Simulation summary

PBE0 gives Br2 H1 K1 in I4/mcm (strained +1.5% in shear between [001] and [100]) a calculated min. direct gap of 6.174 eV.
LDA+U predicts that a sheet of WCrO6 has a calculated min. direct gap of 1.431 eV.
DD-r2SCANH gives C18H12N4 in P-1 (at 2 GPa) a calculated min. direct gap of 2.616 eV.
HSE predicts that As3 In7 P4 in R3m (R3m-type order, 29% pairs of dissimilar atoms) has a calculated min. direct gap of 0.870 eV.
r2SCAN+D3(BJ) predicts that Ca4 Cl1 H1 N2 in R-3m (fixed Sr4N2HCl cell) has a calculated min. direct gap of 2.745 eV.
HLE17 predicts that Sn2Te5 (tin telluride) in C2/m has a calculated min. direct gap of 0.809 eV.
HSE predicts that CsPbBr3 in P4/mbm (-3% uniaxial strain along [100]) has a calculated min. direct gap of 2.487 eV, an energy difference ΔE with respect to the unstrained lattice of 1.869 meV per atom and a uniaxial stress σ (positive in tension) of -0.411 GPa.
mBEEF predicts that cubic SrTiO3 ((111)-plane biaxial strain: -2.4%) has a calculated min. direct gap of 2.598 eV. Experiment gives unstrained SrTiO3 (cubic perovskite, Pm-3m) a smallest direct gap of 3.75 eV (Γ-Γ).
GLLB-SC predicts that C2 O4 Sn1 in C2/c has a calculated min. direct gap of 3.901 eV.
HSE gives As1 Bi1 Co2 S2 in P21 (fixed Ir2BiAsS2 cell) a calculated min. direct gap of 1.476 eV and a directional harmonic mean hole mass ⟨1/m_h*⟩⁻¹ of 0.380 m₀.
r²SCAN predicts that ZnS (zinc sulfide) in R3m (fixed ZnSe cell) has a calculated min. direct gap of 2.075 eV. In the lab, unstrained ZnS (β, F-43m) shows a band gap of 3.6 eV (0 K).
r²SCAN gives AgCuS in Cmcm (-3% biaxial strain in the (001) plane, other dimensions held) a calculated min. direct gap of 0.404 eV. Experiment gives unstrained AgCuS (room-temperature orthorhombic (beta), Cmc21) a band gap of 0.9 eV (optical diffuse reflectance).